DFT results

r2SCAN predicts that AcP (space group P6$_3$/mmc, no. 194) has a ρ of 6.79 g/cm³ and a cohesive energy E$_c$ of 5.16 eV per atom.
r2SCAN predicts that a Ni$_5$Zn$_6$Ga$_2$(100) slab (space group I$\bar{4}$3m, no. 217) (without spin polarization) has a γ$_{surf}$ of 1.60 J m⁻².
a fit to the RPA's screening (on r2SCAN's bands) predicts that MgHg$_4$SeS$_4$ (space group I$\bar{4}$, no. 82) has a range-separation parameter μ of 1.19 Å⁻¹.
r2SCAN+rVV10 gives a Cs$_2$GeCl$_4$(001) slab (space group P2$_1$2$_1$2, no. 18) a γ$_{surf}$ of 0.19 J m⁻².
HSE06 predicts that Na$_2$CuVO$_4$ (space group Pc, no. 7) has a calculated energy gap of 2.82 eV.
HSE06 gives Sr2HfO4 (space group P42/ncm) a calculated direct band gap of 5.49 eV.
r2SCAN+rVV10 predicts that La2ThHfO7 (space group Cmcm) has an electron DOS mass of 0.92 m_0, a hole DOS mass of 5.67 m_0, a minimum interband spacing to the next-higher band over near-edge electron states of 0.24 eV, an effective electron mass m$_n$* in the direction of lowest mass of 0.65 m_0, an electron effective mass in the heaviest direction of 1.93 m_0 and a splitting between the spin-up and spin-down conduction band minima of 0.00 eV.
r2SCAN+rVV10 gives Na$_3$ScGe$_2$Se$_6$ (space group P312, no. 149) a shear modulus of elasticity of 20 GPa and a modulus of elasticity in tension of 50 GPa.
HSE06 gives Ba$_3$Si$_2$Te$_6$ (space group R$\bar{3}$c, no. 167) a magnetic moment of 0.00 Bohr magnetons per atom.
r2SCAN gives Sc2Rh3Bi2 (space group P4/mmm) a V/N of 21.1 Å3/atom.
r2SCAN predicts that a LaCo$_2$Si$_2$(100) slab (space group P2$_1$/c, no. 14) (without spin polarization) has a γ$_{surf}$ of 1.73 J m⁻².
G₀W₀@r2SCAN, before the exciton gives tetragonal zircon BiVO$_4$ a calculated fundamental gap from G0W0 without electron–hole interaction of 4.15 eV.
In experiments on MoB2 (phase not stated), the Young's modulus is 569 GPa. r2SCAN predicts that β-MoB$_2$ has a shear modulus of elasticity of 237 GPa and a modulus of elasticity in tension of 567 GPa.
r2SCAN predicts that LiAgSc$_2$O$_4$ (space group P$\bar{3}$m1, no. 164) has a magnetic moment of 0.00 Bohr magnetons per atom.
the study of adsorption in HSE06+D4 (starting from r2SCAN's structures) gives the (100) surface of CuGaSiTe4 (space group I-4) (slab: large) an adsorption energy E$_{ads}$ of CO calculated using HSE06 with the D4 dispersion correction of -0.82 eV.
r2SCAN predicts that Li$_2$CdSiSe$_4$ (space group P$\bar{4}$2$_1$m, no. 113) has a magnetic moment of 0.00 Bohr magnetons per atom.
r2SCAN gives Ca$_2$Cd$_{15}$Al$_2$Si$_6$O$_{32}$ (space group P$\bar{1}$, no. 2) a modulus of elasticity in tension of 104 GPa.
HSE06 predicts that Li₅BiMgSn₅O₁₆ (space group C222₁) has a calculated energy gap of 3.23 eV.
r2SCAN gives Ta2AlC (space group P-3m1) a magnetic moment of 0.10 Bohr magnetons per atom.
r2SCAN gives Hf$_2$Pt$_2$AlSb (space group P$\bar{4}$m2, no. 115) a ρ of 12.16 g/cm³, a formation energy with respect to competing phases of 22 meV atom⁻¹ and a cohesive energy E$_c$ of 6.15 eV per atom.
r2SCAN gives Sc$_6$C$_3$Sb$_2$HF (space group P3m1, no. 156) a V/N of 15.5 Å3/atom.
r2SCAN+rVV10 predicts that VO(SeO$_3$)F (space group P2$_1$, no. 4) has a shear modulus of elasticity of 24 GPa and a modulus of elasticity in tension of 58 GPa.
r2SCAN+rVV10 gives Pd$_5$InAl$_2$ (space group Pbam, no. 55) a heat of formation of -0.70 eV per atom.
r2SCAN gives a Ba$_2$PtAu$_2$(010) slab (space group Cmcm, no. 63) an electron work function of 1.69 eV.
r2SCAN gives CaYAl (space group P6$_3$/mmc, no. 194) a bulk elastic modulus of 44 GPa.
r2SCAN predicts that Ir$_{32}$ZnAl$_{31}$ (space group Im$\bar{3}$m, no. 229) has a shear modulus of elasticity of 135 GPa and a modulus of elasticity in tension of 343 GPa.
r2SCAN+rVV10 gives La$_2$ZrTe$_4$Se (space group Pnma, no. 62) a shear modulus of elasticity of 33 GPa and a modulus of elasticity in tension of 83 GPa.
r2SCAN predicts that Nb$_{15}$VMn$_{15}$Si (space group R3m, no. 160) has a ρ of 8.43 g/cm³, a formation energy with respect to competing phases of 113 meV atom⁻¹, a cohesive energy E$_c$ of 4.79 eV per atom and a N(E$_F$) of 0.36 per eV per atom.
In the lab, MgS (Fm-3m) shows a volume of 17.61 Å³/atom (diffraction). r2SCAN gives MgS (space group P4, no. 75) a V/N of 18.1 Å3/atom.
r2SCAN predicts that Mn4Rh6O19 (space group P-1) (remark: the magnetic order is undecided) has a site magnetic moment (max.) of 2.45 Bohr magnetons, a J$_s$ of 0.32 T, an absolute value of the spin polarization at E$_F$ of 97 % and a lowest energy among non-FM spin configurations, referenced to FM of 1 meV per magnetic atom.
HSE06 gives LiGdGe₃₀Te₂₄Se₈ (space group Cm) a calculated energy gap of 0.67 eV.
r2SCAN gives Sc8ThGe2S8 (space group Cmcm) a magnetic moment of 0.00 Bohr magnetons per atom.